Computed values

Formula; Symmetry; Case; Functional; Remark; Result; experiment
PtBi2; P-3m1; started as C2/m; DFT-PBE; -; average volume per atom 28.0 Å³/atom; PtBi2 (Pa-3): volume = 25.08 Å³/atom (diffraction)
cinnabar-type CdTe; P3_121; -3% biaxial strain in the (10-10) plane; DFT-PBE; -; average volume per atom 31.0 Å³/atom; unstrained CdTe (F-43m): volume = 34.01 Å³/atom (diffraction)
NaCrO2; C2/m; -; DFT-PBEsol; -; "lattice parameter along the a axis 5.044 angstrom; unit-cell edge length b 2.981 angstrom; lattice constant c 5.603 angstrom; ρ_calc 4.435 g cm⁻³; mean NN distance 2.085 angstrom; conventional unit-cell parameter β 108.1 °"; -
IrPt2NiSi4; Pm; -; SevenNet-0 (machine-learned potential); -; average volume per atom 14.4 Å³/atom; -
GeSi4C5; P3m1; on the lattice of SnSi4C5; HSE06@PBE; -; calculated E_gap 2.48 eV; -
AlB5N4P2; Amm2; -; GFN1-xTB (tight binding); -; average volume per atom 11.7 Å³/atom; -
Sr2WCrO6; Fmmm; -; PBE+U; -; E_f -2.76 eV/atom; -
3R-InSe; -; -; vdW-DF-cx; -; E_f -0.50 eV/atom; formation enthalpy = -118 kJ/mol (at 298 K)
Li2F; P-3m1; on the lattice of Ag2F; PBE+SOC; without LO-TO splitting; highest-frequency Γ mode without LO–TO splitting 417 cm^-1; -
TiMo4; R-3m; at 6 GPa; PW91; -; N(E) within ~0.2 eV of EF 0.889 states/eV per atom; -
GeSi3; C2/m; -; DFT-PBE; -; calculated E_gap 0.36 eV; -
NaAgNb2O6; R3; -; DFT (r2SCAN); doubtful: the result may have an error that comes from the set-up or the analysis; me* 1.07 m_e; -
SnSi7C8; Pm; -; DFT-PBE; -; "hole effective mass (harmonic mean over directions) 0.671 m_e; VRH shear modulus G 162.6 GPa; VRH Young's modulus 383.0 GPa; Poisson's ratio from the Hill-averaged bulk and shear moduli 0.178; empirical-model Hv 24.55 GPa"; -
Cd2SnMgO4; Pmm2; +0.8% biaxial strain in the (001) plane; PBE0@PBE; -; calculated E_gap 2.23 eV; -
TaWC; P3m1; -; DFT-PBEsol; -; "N(E) within ~0.2 eV of EF 0.326 states/eV per atom; mean magnitude of the group velocity on the Fermi surface 6.764 10⁵ m/s; unscreened plasma energy averaged over polarisation directions 5.754 eV; in-plane Drude plasma frequency 5.533 eV; Drude plasma energy ħω_p along the c axis 6.173 eV; directionally averaged resistivity–mean free path product 10.99 10⁻¹⁶ Ω m²"; -
Rb2InFeO4; P21/m; -; PBE+U; -; average volume per atom 18.7 Å³/atom; -